First-principles data

Compound, Symmetry, System, Method, Result, experiment
GeSiC2, "R3m, #160", -, PET-OMat-S (machine-learned potential), volume per atom 11.8 Å³/atom, -
HfTiSe4, "P2/m, #10", (100)-plane biaxial strain: -2%, rVV10, DOS near EF (about ±0.2 eV) 0.237 states/eV per atom; E_strain 7.470 meV atom⁻¹; mean biaxial stress (tension positive) -2.573 GPa, -
ZnP2, "I4122, #98", fixed CdP2 cell, GW (G0W0@PBEsol), computed lowest direct bandgap 1.719 eV, unstrained ZnP2 (P41212): smallest direct gap 2.46 eV (optical spectra)
TaVW2, "P2/m, #10", -, HSE, volume per atom 15.7 Å³/atom, -
Ba3MgO4, "Cmmm, #65", -, MACE-MPA-0 (machine-learned potential), E_f -2.40 eV/atom, -
Al5P4Sb, "Cm, #8", -, MACE-MPA-0 (machine-learned potential), lowest Γ-point phonon frequency excluding acoustic modes (imaginary reported as negative) 79.68 1/cm, -
2H-SnS2, P-3m1, +1.5% shear strain between [0001] and [11-20], sX-LDA, computed band gap Eg 1.91 eV, unstrained SnS2 (P-3m1): band gap 2.34 eV (indirect absorption edge at 5-300 K)
In2B2PAs3, Cm, -, mBJ, conduction-band effective mass 0.28 m0, -
AlSiCN, "P3m1, #156", external pressure of 2 GPa, evGW0@r2SCAN, computed lowest direct bandgap 6.112 eV, -
IrIn6, "P4/mmm, #123", -, r²SCAN, volume per atom 24.0 Å³/atom, -
Cs2TaOF5, "I4mm, #107", -, MACE-MPA-0 (machine-learned potential), C44 4.21 GPa; Hill-averaged Poisson ratio 0.377; polycrystalline longitudinal elastic wave velocity vl 1.913 km/s; polycrystalline transverse sound velocity 0.850 km/s; θD from the mean sound velocity 99.85 K, -
monoclinic Ba2BiSbO6, -, [100] axis strained uniaxially by +3%, BLYP+D3, volume per atom 17.2 Å³/atom, unstrained Ba2BiSbO6 (C2/m): volume 15.54 Å³/atom (diffraction)